DFT results

trigonal Li₂TeI₆ [P-31m]; rVV10 (remark: without LO-TO splitting); highest-frequency Γ mode without LO–TO splitting: 226 1/cm
tetragonal Ca₄Pt₂FeNiN₂ [I4/mmm], -1.6% biaxial strain parallel to (001); MACE-MPA-0 (machine-learned potential) (remark: without LO-TO splitting); highest-frequency Γ mode without LO–TO splitting: 741 1/cm
monoclinic InGaSe₂I₂ [Cm], +0.75% biaxial strain parallel to (010); PET-OMat-S+D3(BJ) (machine-learned potential) (remark: without LO-TO splitting); highest-frequency Γ mode without LO–TO splitting: 251 1/cm
TaRhCoZn [I-4m2], at 5 GPa; MACE-MPA-0 (machine-learned potential) (remark: without LO-TO splitting); highest-frequency Γ mode without LO–TO splitting: 231 1/cm
orthorhombic mercury zinc telluride HgZn₄Te₅ [Imm2]; DFT (r2SCAN) (remark: without LO-TO splitting); highest-frequency Γ mode without LO–TO splitting: 185 1/cm
monoclinic SiO₂ [Cc]; DFT (r2SCAN) (remark: without LO-TO splitting); highest-frequency Γ mode without LO–TO splitting: 1251 1/cm [measured: SiO2 (rutile (stishovite), P42/mnm): highest zone-centre phonon 967 cm⁻¹ (Raman scattering)]
orthorhombic W₂SiC [Imm2]; HISS (remark: without LO-TO splitting); highest-frequency Γ mode without LO–TO splitting: 548 1/cm
trigonal indium manganese vanadium hydride InMnVH₆ [P312]; DFT (r2SCAN) (remark: doubtful: the cell isn't fully relaxed; without LO-TO splitting); highest-frequency Γ mode without LO–TO splitting: 1513 1/cm